At the MACE-MPA-0 (machine-learned potential) level, Pd₃PtNi₈ (C2/m) shows a volume of 12.6 Å³ per atom. According to PET-OMAD-S (machine-learned potential), Cu₄InAu₃Sn₄ (P4mm) (+1.6% biaxial strain in the (001) plane) has a volume of 18.7 Å³ per atom. Measurements on Nb (Im-3m) find a volume of 18.56 Å³/atom (diffraction). At the RPBE level, Nb shows a volume of 18.3 Å³ per atom. According to PBE+D4, InBNAs (P6̄m2) (at 0.5 GPa) has a volume of 18.1 Å³ per atom. According to PBE+D3, SnSSe (P6₃mc) has a volume of 25.2 Å³ per atom. At the DFT (PBEsol) level, La₂Mn₂O₃Se₂ (I4/mmm) (-2% uniaxial strain along [100]) shows a volume of 17.0 Å³ per atom. At the DFT (PBE) level, MnFePt3Ni3 (P-4m2) (+1.5% biaxial strain in the (001) plane) shows a volume of 13.4 Å³ per atom. According to DFT (r2SCAN), WMo₇N₈ (P6̄m2) has a volume of 10.0 Å³ per atom.